{"formula": "Pt", "sg": "Fm-3m", "experimental value": "volume 15.09 Å³/atom (diffraction)", "xc": "optB86b-vdW", "volume per atom [Å³/atom]": 15.4}
{"formula": "delafossite CuFeO2", "sg": "R-3m", "experimental value": "formation enthalpy -127.3 kcal/mol, or -1.38 eV/atom (single crystal, 298 K)", "xc": "RPBE", "ΔH_f [eV/atom]": -0.82}